When Sr4Bi2PN [Amm2] is calculated with r²SCAN, the mean atomic volume is 31 Å³/atom.

When W2MoVS8 [Pmm2] (+1.5% biaxial strain in the (010) plane) is calculated with PBE+D3(BJ), the mean atomic volume is 18 Å³/atom.

Experimentally, CeO2 (Fm-3m) has a volume of 13.19 Å³/atom (295 K, diffraction). When CeO2 (cerium oxide) [No. 136] is calculated with GGA-PBE, the mean atomic volume is 16 Å³/atom.

When LiNb2AgO6 (lithium niobium silver oxide) [No. 155] (+2% uniaxial strain along [0001]) is calculated with GGA-PBE, the mean atomic volume is 12 Å³/atom.

In the lab, CuTaN2 (R-3m) shows a volume of 12.38 Å³/atom (293 K, diffraction). When delafossite CuTaN2 [R-3m] is calculated with r²SCAN, the mean atomic volume is 12 Å³/atom.

When YLuTa2O8 (yttrium lutetium tantalum oxide) [No. 3] is calculated with MACE-MPA-0 (machine-learned potential), the mean atomic volume is 13 Å³/atom.

As measured, unstrained Si3N4 (P63/m) has a volume of 10.40 Å³/atom (295 K, diffraction). We ran vdW-DF-C09 on willemite-II Si3N4 [I-43d] (+3% biaxial strain in the (001) plane) and found that its mean atomic volume is 10 Å³/atom.

We ran GGA-PBEsol on LaBrCl2 [No. 6] (+3% uniaxial strain along [100]) and found that its mean atomic volume is 28 Å³/atom.